DFT results

## half-Heusler NbRhSn
r2SCAN+rVV10 results
formation energy from the elements: -0.6 eV/atom

## scandium boride Sc2B (R-3m)
DFT-r2SCAN results
formation energy from the elements: -0.1 eV/atom

## SrAl4 intermetallic (I4/mmm)
r2SCAN+rVV10 results
formation energy from the elements: -0.3 eV/atom

## CdCl2-type Cl2Ni
r2SCAN+rVV10 results
formation energy from the elements: -1.1 eV/atom
expt.: formation enthalpy = -75.5 kcal/mol (298 K)

## TlAgTe (Pnma)
r2SCAN+rVV10 results
formation energy from the elements: -0.2 eV/atom
expt.: formation enthalpy = -63.59 kJ/mol, or -0.2197 eV/atom (298 K, EMF)

## nickel indium vanadium oxide NiIn7V8O32 (C2/m)
DFT-HSE06 results
formation energy from the elements: -2.1 eV/atom

## orthorhombic CaZrO3 (Pnma)
r2SCAN+U results
formation energy from the elements: -3.7 eV/atom
expt.: formation enthalpy = -1776 kJ/mol (powder, 298.15 K, hydrofluoric acid solution calorimetry)

## In7LuO28Si8 (C2), without spin polarization
r2SCANh results
formation energy from the elements: -2.7 eV/atom

## Al2B2Na2O7 (P-31c)
DFT-r2SCAN results
formation energy from the elements: -2.8 eV/atom

## ordered Mg0.2Hg0.8Te (I-4m2)
HSE06+D3 results
formation energy from the elements: -0.3 eV/atom

## Pb3TiO6 (Cmc21)
r2SCAN+rVV10 results
formation energy from the elements: -1.8 eV/atom

## AsGaOSr (P63mc)
r2SCAN+rVV10 results
formation energy from the elements: -1.8 eV/atom

## Sr2Ti3Ta4O18 (P21/c)
DFT-r2SCAN results
formation energy from the elements: -3.3 eV/atom

## Zr3Sn2S8 (C2/m)
DFT-r2SCAN results
formation energy from the elements: -1.3 eV/atom

## GeO9V3 (P4/ncc)
r2SCAN+U results
formation energy from the elements: -2.2 eV/atom

## TiGe2O6 (C2/c)
r2SCAN+rVV10 results
formation energy from the elements: -2.3 eV/atom

## LaPa15N16 (Im-3m)
DFT-r2SCAN results
formation energy from the elements: -1.8 eV/atom

## strontium platinum boride SrPt6B4 (P-3m1)
DFT-r2SCAN results
formation energy from the elements: -0.5 eV/atom

## Pr2Co2Al intermetallic (Immm)
DFT-r2SCAN results
formation energy from the elements: -0.1 eV/atom

## strontium nickel niobium oxide Sr5NiNb36O96 (Pm)
DFT-r2SCAN results
formation energy from the elements: -2.9 eV/atom

## zinc platinum fluoride ZnPtF6 (R-3)
r2SCAN+rVV10 results
formation energy from the elements: -2.0 eV/atom

## Ge2O6Zr (Pbcn)
DFT-r2SCAN results
formation energy from the elements: -2.4 eV/atom

## potassium calcium chloride K3Ca2Cl7 (I4/mmm)
r2SCAN+rVV10 results
formation energy from the elements: -2.5 eV/atom

## barium lanthanum magnesium oxide BaLa2MgO5 (Immm)
DFT-r2SCAN results
formation energy from the elements: -3.3 eV/atom